DFT results

monoclinic CaTe2O5 (P2_1/c, #14); LDA; calculated E_g (direct): 3.12 eV
cubic YB6 (yttrium hexaboride) (Pm-3m, #221); SCAN; single-crystal elastic constant C33: 487 GPa; single-crystal elastic constant C44: 38.4 GPa; single-crystal elastic constant C66: 38.4 GPa
haydeeite (Cu3Mg(OH)6Cl2); HSEsol; enthalpy of formation: -1.23 eV atom⁻¹
chalcopyrite silver gallium sulfide (I-42d, #122); HSE06; V/N: 21.7 Å3/atom; vs observed: volume 21.15 Å³/atom (diffraction)
cubic Ni3S4 (trinickel tetrasulfide) (Fd-3m, #227); r²SCAN; Ni spin magnetic moment m_s: 0.56 Bohr magnetons
cubic NdB6 (neodymium hexaboride) (Pm-3m, #221); r2SCAN+D3; compression modulus: 185 GPa; vs observed: bulk modulus 205 GPa (200 K, from elastic constants)
FeTe2O5Br (P21/c); AM05; V/N: 16.9 Å3/atom; vs observed: volume 16.67 Å³/atom (291 K, diffraction)
tetragonal spinel lithium zinc niobate (P4_322, #95); r²SCAN; atomization energy per atom: 5.44 eV atom⁻¹
orthorhombic KFeO2 (potassium ferrite) (Pbca, #61); revPBE; Fe spin magnetic moment m_s: 3.27 Bohr magnetons; vs observed: ordered moment 3.91 μB (for Fe, neutron powder diffraction)
tetragonal bismuth oxychloride (P4/nmm, #129); r2SCAN0; enthalpy of formation: -1.34 eV atom⁻¹; vs observed: formation enthalpy -369 kJ/mol (tetragonal)
cubic CaB6 (calcium hexaboride) (Pm-3m, #221); B3LYP; single-crystal elastic constant C33: 446 GPa; single-crystal elastic constant C44: 45.6 GPa; single-crystal elastic constant C66: 45.6 GPa
α-PdSn2; HSE06+D3; enthalpy of formation: -0.52 eV atom⁻¹; vs observed: formation enthalpy -150 kJ/mol (at 300 K, by direct drop calorimetry)
L12 TaRh3 (Pm-3m, #221); MS2; unit-cell edge length a: 3.847 angstrom; vs observed: a = 3.86 Å (L1_2)
K3Cr2P3S12 (P21/c); r²SCAN; V/N: 27.3 Å3/atom; vs observed: volume 26.15 Å³/atom (diffraction)
double perovskite cesium sodium bismuth chloride; r2SCAN+rVV10, corrected for spin-orbit coupling; calculated E_g (direct): 3.52 eV
chalcopyrite CuGaS2 (I-42d); r2SCAN+D4; single-crystal elastic constant C33: 123 GPa; single-crystal elastic constant C44: 54.8 GPa; single-crystal elastic constant C66: 55.3 GPa
chalcopyrite CuInSe2 (I-42d); SCAN; V/N: 24.4 Å3/atom; vs observed: volume 24.29 Å³/atom (diffraction)
chalcopyrite silver aluminum selenide; PBEsol; unit-cell edge length a: 5.906 angstrom; c lattice constant: 11.034 angstrom; vs observed: a = 5.968, c = 10.77 Å (chalcopyrite, 298 K)
orthorhombic heptachromium tricarbide; revTPSS; enthalpy of formation: -0.15 eV atom⁻¹; vs observed: formation enthalpy -149.2 kJ/mol (298 K, adiabatic oxygen combustion calorimetry)
olivine-type Mg2GeSe4; r2SCAN0; calculated E_gap: 3.43 eV; vs observed: band gap 2.02 eV (orthorhombic, single crystal)
orthorhombic Bi2ZnB2O7 (bismuth zinc oxyborate) (Pba2, #32); HSE06; unit-cell edge length a: 10.851 angstrom; unit-cell edge length b: 11.055 angstrom; vs observed: a = 10.823, b = 11.016, c = 4.884 Å (293 K, diffraction, on the paper's own axes)
monoclinic K3CdB5O10 (P2_1/c, #14), structure from r2SCAN relaxation; G0W0 and the Bethe-Salpeter equation, for the lowest exciton, which may be dark or indirect; calculated E_g (optical): 5.98 eV
KTP-type rubidium titanyl arsenate; HSE06+D3 (remark: of the electrons alone, at long wavelengths); optical index n: 1.82; refractive index anisotropy (Δn): 0.0895; vs observed: refractive index 1.872 (single crystal, at 486.13 nm, middle principal value, 293 K), size of the birefringence 0.0782 (at 1064 nm)
rhombohedral cesium germanium chloride (R3m, #160); r2SCANh; V/N: 32.7 Å3/atom